Simulation summary

We ran PBE+U on orthorhombic Cr<sub>4</sub>SrO<sub>9</sub> in Pmmn and found that its net magnetic moment μ is 0.00 μ_B/atom. We ran PBEsol on orthorhombic PdFeAsCl in Pmm2 (at the lattice parameters of FeNiAsCl) and found that its net magnetic moment μ is 0.74 μ_B/atom. When orthorhombic MnGeS<sub>2</sub> in Pmmm is calculated with rSCAN, the net magnetic moment μ is 0.00 μ_B/atom. When orthorhombic PdPtCo<sub>2</sub> in Cmmm is calculated with PBE, the net magnetic moment μ is 1.13 μ_B/atom. When hexagonal SnTiZn in P6<sub>3</sub>/mmc is calculated with PBE, the net magnetic moment μ is 0.28 μ_B/atom. We ran r2SCAN on cubic MnTiLa<sub>2</sub>O<sub>6</sub> in Fm-3m and found that its net magnetic moment μ is 0.10 μ_B/atom. When orthorhombic NiAgLa<sub>4</sub>O<sub>8</sub> in Cmmm is calculated with r2SCAN, the net magnetic moment μ is 0.07 μ_B/atom. We ran LDA on Fe3Se4 in C2/m (spins ferromagnetic) and found that its net magnetic moment μ is 0.34 μ_B/atom. When Fe3Se4 (C2/m) is measured, the saturation moment per atom is 0.1671 μB (powder, experimental value quoted from Tewari 2020). We ran r2SCAN on tetragonal FeNi in P4/mmm ([001], [110] shear strain component = +6.75%) and found that its net magnetic moment μ is 1.72 μ_B/atom. Experiment gives unstrained Fe0.5Ni0.5 (alloy, Fm-3m) a saturation moment per atom of 1.65 μB (magnetisation). When TiMoS2Te2 in P-6m2 (+1.5% biaxial strain in the (0001) plane) is calculated with r2SCAN+rVV10, the net magnetic moment μ is 0.04 μ_B/atom. We ran HSE06 on monoclinic VCsAs<sub>2</sub>Te<sub>7</sub> in C2 and found that its net magnetic moment μ is 0.18 μ_B/atom. We ran PBE on La2FeAlO6 in R-3 (+1% biaxial strain in the (0001) plane) and found that its net magnetic moment μ is 0.50 μ_B/atom.